Simulation summary

Formula & Symmetry & Case & Functional & Remark & Result & measured \\
\hline
InAlPSb & R3m & - & HSE & - & computed direct band gap 0.347 eV & - \\
VFePt$_{2}$ & P4/mmm & - & GGA-PBEsol & doubtful & density of states within about 0.2 eV of the Fermi energy 0.797 states/eV per atom; average electron speed at the Fermi level 2.608 10⁵ m/s; electron spin polarization in an energy window around E$_{F}$ -88.04 %; modulus of rigidity (Hill average) 142.2 GPa; polycrystalline Young's modulus (Hill) 355.1 GPa; C$_{11}$ 355.5 GPa & - \\
Cs$_{2}$SnF$_{6}$ & P$\bar{3}$m1 & - & GGA-PBEsol & doubtful: two programs disagree under PBEsol; without LO-TO splitting & highest phonon wavenumber at q = 0 (without LO–TO splitting) 535 cm-1 & - \\
CsAcF4 & P4/mmm & - & rSCAN & doubtful & direction-averaged hole mass m$_{h}$ (harmonic mean) 3.123 m_0 & - \\
CdO & R3m & - & HSE & - & mean atomic volume 16 Å^3/atom & CdO (Fm-3m): volume 12.94 Å³/atom (diffraction) \\
Ba$_{2}$AlBiO$_{6}$ & Fm$\bar{3}$m & - & MACE-MPA-0+D3(BJ) (machine-learned potential) & - & ΔH$_{f}$ -2.5 eV/atom & - \\
C15 TaV2 & Fd-3m & +1.6% biaxial strain in the (111) plane & PET-MAD-S 1.6 (machine-learned potential) & without LO-TO splitting & highest phonon wavenumber at q = 0 (without LO–TO splitting) 308 cm-1 & - \\
Rb$_{4}$RuO$_{4}$ & C2/m & shear strain of +1.12% between the [100] and [010] directions & vdW-DF-cx & - & computed E$_{gap}$ 0.3 eV & - \\
Ca$_{2}$Ni & I4/mcm & constrained to the Ca$_{2}$Rh lattice & r²SCAN & - & ρ$_{0λ}$ along c 18.46 10⁻¹⁶ Ω m² & - \\
InBPSb & R3m & - & SevenNet-0 (machine-learned potential) & doubtful: it relaxed to a cell whose proportions differ from the given one's by over 8% & modulus of rigidity (Hill average) 8.53 GPa; polycrystalline Young's modulus (Hill) 23.98 GPa; C$_{11}$ 70.40 GPa; C$_{12}$ 45.11 GPa; C$_{13}$ 29.54 GPa; C$_{33}$ 46.88 GPa & - \\
TiGeO$_{4}$ & I$\bar{4}$m2 & - & HISS & - & computed E$_{gap}$ 4.9 eV & - \\
LaIn$_{2}$Ge$_{2}$ & P$\bar{3}$m1 & - & r²SCAN & - & ρ 6.528 g/cm^3; average distance from each atom to its closest neighbor 2.860 Å; a 4.643 Å; c-axis length 7.000 Å; average distance from the In site to its 4 nearest neighbors 2.777 Å & - \\